DFT results

Compound & Space group & System & Method & Volume [Å³ per atom] & experiment \\
\hline
GeH3Cl (monochlorogermane) & Cmc2_1, No. 36 & (001)-plane biaxial strain: +2% & DFT-LDA & 13.9 & - \\
AsSe & P21/c & -2% uniaxial strain along [010] & MACE-MPA-0+D3(BJ) (machine-learned potential) & 26.9 & unstrained AsSe (P21/c): volume 26.61 Å³/atom (diffraction) \\